LaTi2O5 (Pmmn, #59) | r2SCAN | formation energy from the elements -3.44 eV per atom
NiHf2N2 (P-3m1, #164) | r2SCAN | formation energy from the elements -1.03 eV per atom
Ti3RhC2 (P6_3/mmc, #194) | r2SCAN | formation energy from the elements -0.90 eV per atom
SrYSi4N7 (P6_3mc, #186) | r2SCAN | formation energy from the elements -1.47 eV per atom
HP-clinoenstatite MgSiO3 | r2SCAN | formation energy from the elements -3.06 eV per atom [experiment: MgSiO3 (enstatite, Pbca): formation enthalpy -1546.8 kJ/mol (298 K)]
Rb2V3O8 (P4bm, #100) | r2SCAN | formation energy from the elements -2.59 eV per atom
CaGeO3 wollastonite (P-1) | r2SCAN | formation energy from the elements -2.51 eV per atom [experiment: formation enthalpy -1280 kJ/mol (298 K, thermochemical tables)]
K2SeO4 (P2_1/c, #14) | r2SCAN+rVV10 | formation energy from the elements -1.29 eV per atom [experiment: K2SeO4 (Pnma): formation enthalpy -1110 kJ/mol (298 K)]
orthorhombic Ti3Sn | r2SCAN+rVV10 | formation energy from the elements -0.35 eV per atom
Tb2Mg3Ni2 (Cmmm, #65) | r2SCAN | formation energy from the elements -0.27 eV per atom
AlSnBi (I4mm) | r2SCAN+rVV10 | formation energy from the elements 0.23 eV per atom
Y3Rh4Hg (R-3m, #166) | r2SCAN | formation energy from the elements -0.73 eV per atom